wurtzite AlN (space group P63mc), +1.6% uniaxial strain along [0001]
functional: GW (G₀W₀@PBE)
theoretical E_g^dir: 5.515 eV
experimental value: unstrained AlN (wurtzite, P63mc): band gap = 6.28 eV (300 K)

Ta2O5 (space group #65), ε_biax = +2% in the (100) plane
functional: GW (G₀W₀@PBE)
theoretical E_g^dir: 3.788 eV
experimental value: unstrained Ta2O5 (Amm2): band gap = 4.0 eV (powder, diffuse reflectance)